Computed values

Ba$_4$As$_2$HBr (R$\bar{3}$m, #166), -1.5% biaxial strain in the (0001) plane; r2SCAN+D4; static dielectric constant 14.7
chalcopyrite AgAlSe$_2$; PET-MAD-S 1.6 (machine-learned potential); volume 24.6 Å³/atom [lab value: volume = 23.83 Å³/atom (diffraction)]
SnSiO$_4$ (I$\bar{4}$, #82); DD-RSH-CAM; calculated E$_{gap}$ 7.93 eV
Ta$_8$AlGaGe$_2$ (P422, #89); MS-B86bl; ΔH$_f$ -0.28 eV per atom
Li$_2$CdGeS$_2$Se$_2$ (C2, #5); PBEsol (remark: doubtful); directionally averaged hole effective mass (harmonic mean) 0.572 m0
Ga$_3$AlBSb$_5$ (R3m, #160); PET-MAD-S 1.6 (machine-learned potential) (remark: without LO-TO splitting); highest optical phonon frequency at Γ 523 1/cm
TaW$_5$Ti$_2$ (I4/mmm, #139); SCAN+rVV10; volume 15.7 Å³/atom
LuTlSSe (P$\bar{6}$m2, #187); r2SCAN; volume 26.4 Å³/atom
CoSe (P6$_3$/mmc, #194); r2SCAN; Debye characteristic temperature from elastic data 341.2 K
Cs$_2$KRbAu$_2$P$_2$ (Pm, #6), at 8 GPa; r2SCAN; volume 26.1 Å³/atom
SrTlAlTeSe$_3$ (Aem2, #39); r2SCAN; lowest optical-branch frequency at the BZ center (negative for an imaginary mode) 36.15 1/cm
RbLiMgO2 (C2/m); PBEsol; static dielectric constant 10.3
Sc$_4$ZrC$_4$ (I4/m, #87); LDA; electronic DOS in a window of about ±0.2 eV centered on the Fermi energy 0.669 states/eV per atom
ScIn$_3$AlN$_5$ (R3m, #160), +2% uniaxial strain along [1-100]; HSE06; calculated E$_{gap}$ 1.41 eV
Ga$_5$AgS$_8$ (F$\bar{4}$3m, #216), on the lattice of Sc5AgS8; PBEsol; electronic DOS in a window of about ±0.4 eV centered on the Fermi energy 0.274 states/eV per atom
CdHgSe2 (R3m); PBEsol; volume 28.5 Å³/atom
TaNbWMo (P4mm, #99); SevenNet-0 (machine-learned potential); ΔH$_f$ -0.22 eV per atom
LuCd2 (P6/mmm); PBEsol; electronic DOS in a window of about ±0.2 eV centered on the Fermi energy 0.590 states/eV per atom; average electron speed at the Fermi level 6.559 10⁵ m/s; Drude ħω_p (rms average over x, y and z) 5.970 eV; intraband plasma energy for polarisation parallel to the basal plane 5.311 eV; c-axis Drude plasma frequency 7.105 eV; bulk resistivity × MFP, directional mean 10.19 10⁻¹⁶ Ω m²
Cd$_3$HgS$_2$Te$_2$ (R3m, #160); PBEsol; elastic tensor component C$_{44}$ 12.53 GPa; polycrystalline Poisson's ratio ν (Hill average) 0.362; aggregate compressional wave velocity V$_P$ 3.345 km/s; aggregate shear-wave velocity V$_S$ 1.557 km/s; Debye characteristic temperature from elastic data 169.2 K
LaLuCu$_2$O$_2$Te$_2$ (P4mm, #99); rSCAN (remark: doubtful: it includes the strain energy of another functional's geometry); ΔH$_f$ -1.99 eV per atom
Mg$_3$BN$_3$ (P4/mmm, #123); MACE-MPA-0 (machine-learned potential); elastic tensor component C$_{44}$ 33.59 GPa; polycrystalline Poisson's ratio ν (Hill average) 0.269; aggregate compressional wave velocity V$_P$ 7.612 km/s; aggregate shear-wave velocity V$_S$ 4.282 km/s; Debye characteristic temperature from elastic data 639.7 K
LaNi$_2$Sn (R$\bar{3}$m, #166); r2SCAN+SOC; calculated E$_{gap}$ 0.00 eV
AuAg$_2$Sn (I$\bar{4}$m2, #119); r2SCAN; volume 18.9 Å³/atom
Ag2PbSnCl6 (R3); PBEsol; volume 26.7 Å³/atom